NaNbS2 (P63/mmc) by PBE -> computed Eg^dir 1.356 eV
tetragonal HfO2 by PBEsol (remark: doubtful) -> G_Hill 77.91 GPa, VRH Young's modulus 207.7 GPa [experiment: HfO2 (P21/c): shear modulus 109.2 GPa (powder, sonic resonance at room temperature); HfO2 (monoclinic, P21/c): Young's modulus 240 GPa (298 K)]
In3NPAs (P3m1) by revTPSS -> computed band gap 0.00 eV
Ga7InTe3Se5 (P3m1) by PBE+D3(BJ) -> ΔEf -0.44 eV atom⁻¹
Sn2Ge5Si (I-42m), (001) plane strained biaxially by -1% by LDA -> total energy per atom referenced to zero strain 1.850 meV per atom, mean in-plane stress (negative in compression) -1.241 GPa
AlScYN3 (P3m1) by GW (G0W0@PBE) -> computed Eg^dir 2.242 eV
SnBaO2 (P4mm), cell parameters taken from PbSnO2 by PBE -> mh* (harmonic average over directions) 0.959 m₀
MgGeN2 (R3m), (0001) plane strained biaxially by -1% by LDA -> total energy per atom referenced to zero strain 2.570 meV per atom, mean in-plane stress (negative in compression) -3.590 GPa
wurtzite SnC (P63mc) by MACE-MPA-0 (machine-learned potential) -> atomic volume 16.3 Å³ per atom
ScLuAl2O6 (P-3m1) by MACE-MPA-0 (machine-learned potential) -> bulk modulus B 183 GPa
ScV2N2I (P-6m2) by TPSS (remark: doubtful: it includes the strain energy of another functional's geometry) -> ΔEf -0.71 eV atom⁻¹
Sn2SiGeO8 (Pmmm) by r2SCAN -> atomic volume 10.4 Å³ per atom
CoFe3Te4 (P-4m2), (001) plane strained biaxially by +3% by rev-vdW-DF2 -> atomic volume 22.0 Å³ per atom
K5Cl4I (P4/mmm) by HSE03 -> computed band gap 4.60 eV
NbW2VS8 (Pmm2), (010) plane strained biaxially by -0.75% by PBE+D3(BJ) -> a-axis length 3.164 Å, length of lattice vector b 11.90 Å, c-axis lattice parameter 5.490 Å, crystallographic density Dx 6.170 g cm⁻³, ⟨dNN⟩ 2.385 Å, shortest V–neighbor distance in the first coordination shell 2.347 Å
beta-InSe, pressure: 1.5 GPa by MACE-MPA-0+D3(BJ) (machine-learned potential) (remark: without LO-TO splitting) -> highest optical phonon frequency at Γ 230 1/cm [experiment: InSe (P63/mmc) at ambient pressure: highest zone-centre phonon 227 cm⁻¹ (micro-Raman at room temperature)]
cuprite Cu2O, (001) plane strained biaxially by -0.75% by PBEsol -> crystallographic density Dx 6.281 g cm⁻³, ⟨dNN⟩ 1.832 Å, shortest O–neighbor distance in the first coordination shell 1.832 Å, d_max from O to its first coordination shell 1.832 Å, lattice strain perpendicular to the (001) planes 1.331 % [experiment: unstrained Cu2O (Pn-3m): density 6.14 g/cm³ (298 K)]
LaB6 (Pm-3m), pressure: 8 GPa by WC -> DOS near EF (about ±0.2 eV) 0.122 states/eV per atom
Ni3PtGe2Si2 (Pm), (100) plane strained biaxially by +0.5% by PET-OMat-S (machine-learned potential) -> atomic volume 13.8 Å³ per atom
ZnCd2S2Se (Imm2), +3% [100] uniaxial strain by PBEsol -> atomic volume 24.1 Å³ per atom
FePdCo (I4mm) by PBE -> crystallographic density Dx 9.431 g cm⁻³, ⟨dNN⟩ 2.478 Å, a-axis length 2.895 Å, c-axis lattice parameter 9.297 Å, Fe-site bond length averaged over the 12 nearest neighbours 2.646 Å
InSc3O6 (Cm) by PBE -> computed Eg^dir 3.401 eV
ZnO, freestanding sheet by PBEsol -> computed band gap 0.69 eV
Al5P2As2Sb (R3m) by MACE-MPA-0+D3(BJ) (machine-learned potential) -> atomic volume 22.6 Å³ per atom